First-principles data

FeTa₆C₃S₆ in C2/m was studied in LDA, where its density of states within about 0.4 eV of the Fermi energy equals 0.354 states/eV per atom.

Within TM, VZr₂HfTe₈ in P2/m is found to have a density of states within about 0.4 eV of the Fermi energy of 0.427 states/eV per atom, a degree of spin polarisation around EF of 40.54 % and a largest on-site spin moment of 1.575 Bohr magnetons.

Within HSE, BiAg₈Ca₂Sb in P-4m2 (+4.5% shear, axes [100] and [001]) is found to have a density of states within about 0.4 eV of the Fermi energy of 0.312 states/eV per atom, a strain energy per atom of 3.941 meV per atom and a tangential stress of 1.263 GPa.

Within rev-vdW-DF2, NbZr₂Hf₂S₁₀ in P3m1 (pressurized to 1 GPa) is found to have a density of states within about 0.4 eV of the Fermi energy of 0.215 states/eV per atom.

Within GGA-PBEsol, V₅NbTa₈ in Pm (-3% axial strain along [100] at fixed cross-section) is found to have a density of states within about 0.4 eV of the Fermi energy of 1.401 states/eV per atom, a strain energy per atom of 12.96 meV per atom and a uniaxial stress σ (positive in tension) of -8.640 GPa.

ScTi3N4 in P63/mmc (on the lattice of YTi3N4) was studied in r²SCAN, where its density of states within about 0.4 eV of the Fermi energy equals 0.399 states/eV per atom, its modulus of rigidity (Hill average) equals 152.6 GPa, its Hill-averaged Young's modulus equals 367.8 GPa, its stiffness matrix element C11 equals 427.4 GPa, its stiffness matrix element C12 equals 104.4 GPa and its stiffness matrix element C13 equals 89.18 GPa.

Sn₂InNi₉ in P4/mmm was studied in r²SCAN, where its density of states within about 0.4 eV of the Fermi energy equals 0.738 states/eV per atom, its degree of spin polarisation around EF equals -29.17 % and its largest on-site spin moment equals 0.307 Bohr magnetons.

NiVSi in Pnma (uniaxial strain ε = -2.4% along [001]) was studied in r²SCAN, where its density of states within about 0.4 eV of the Fermi energy equals 0.728 states/eV per atom, its strain energy per atom equals 5.452 meV per atom and its uniaxial stress σ (positive in tension) equals -6.203 GPa.

InCr₅V₆ in Immm was studied in HSE (remark: doubtful: the average over energy may be far from the value at the Fermi level itself, and can even change the other way), where its density of states within about 0.4 eV of the Fermi energy equals 0.606 states/eV per atom.

Within GGA-PBEsol, AuAg₇Ca₂P₄ in Pm (-2.4% biaxial strain parallel to (001)) is found to have a density of states within about 0.4 eV of the Fermi energy of 0.194 states/eV per atom, a strain energy per atom of 10.05 meV per atom and an average in-plane stress (tensile positive) of -3.777 GPa.

Within rSCAN, Ti5Ni3Pd3Al in Imm2 (at 12 GPa) is found to have a density of states within about 0.4 eV of the Fermi energy of 0.989 states/eV per atom.

In4Sn4SbAs3 in P-43m was studied in r²SCAN (remark: doubtful), where its density of states within about 0.4 eV of the Fermi energy equals 0.333 states/eV per atom.

Within SOGGA, Pt₅Co₂Fe in Imma is found to have a density of states within about 0.4 eV of the Fermi energy of 1.105 states/eV per atom, a degree of spin polarisation around EF of -44.66 % and a largest on-site spin moment of 3.095 Bohr magnetons.

Fe13Ge3 in Pm-3m was studied in r²SCAN, where its density of states within about 0.4 eV of the Fermi energy equals 0.637 states/eV per atom, its degree of spin polarisation around EF equals -44.73 % and its largest on-site spin moment equals 2.882 Bohr magnetons.

Al₃NiPt₂Zr₂Hf in Amm2 was studied in OFR2, where its density of states within about 0.4 eV of the Fermi energy equals 0.408 states/eV per atom.

Si2SbTe2Se in Pm (on the lattice of Ge2SbTe2Se) was studied in optB88-vdW, where its density of states within about 0.4 eV of the Fermi energy equals 0.251 states/eV per atom.

Pt₂ZrSi₃ in I4/mmm was studied in optPBE-vdW, where its density of states within about 0.4 eV of the Fermi energy equals 0.352 states/eV per atom.

Within mBEEF, Ni₃PdRu₂GeSi₂ in Ama2 (pressurized to 6 GPa) is found to have a density of states within about 0.4 eV of the Fermi energy of 0.548 states/eV per atom.

In experiments on unstrained Sn2Mn3 (Pnma), the ordered moment is 2.3 μB (powder, for Mn, neutron diffraction at low temperature). Sn₂Mn₃ in Pnma (-1.5% biaxial strain parallel to (001)) was studied in mTASK, where its density of states within about 0.4 eV of the Fermi energy equals 0.427 states/eV per atom, its degree of spin polarisation around EF equals -47.44 % and its largest on-site spin moment equals 3.677 Bohr magnetons.

Within GFN1-xTB (tight binding), VMo₃S₈ in P6₃/mmc (remark: doubtful: it relaxed to a cell whose proportions differ from the given one's by over 8%) is found to have a density of states within about 0.4 eV of the Fermi energy of 0.680 states/eV per atom and an energy relative to the ordered Pmm2 structure of 30.24 meV per atom.

Within r²SCAN, HfCoGe in Pnma (+1.5% uniaxial strain along [010]) is found to have a density of states within about 0.4 eV of the Fermi energy of 0.670 states/eV per atom, a strain energy per atom of 2.133 meV per atom and a uniaxial stress σ (positive in tension) of 2.942 GPa.

Experimentally, Cr2FeS4 (Fd-3m) has an ordered moment of 3.69 μB (for Fe, at 4 K, by neutron diffraction, on a powder). Within GGA-PBEsol, Cr₂FeS₄ in Fd-3m (uniaxial strain ε = -0.5% along [001]) is found to have a density of states within about 0.4 eV of the Fermi energy of 0.520 states/eV per atom, a degree of spin polarisation around EF of 78.02 %, a largest on-site spin moment of 2.797 Bohr magnetons, a strain energy per atom of 0.163 meV per atom and a uniaxial stress σ (positive in tension) of -0.504 GPa.

Nb₆WTa₅ in Immm was studied in r²SCAN+rVV10, where its density of states within about 0.4 eV of the Fermi energy equals 1.230 states/eV per atom.

SnCdCu₂S₄ in Aem2 was studied in r²SCAN, where its density of states within about 0.4 eV of the Fermi energy equals 0.223 states/eV per atom.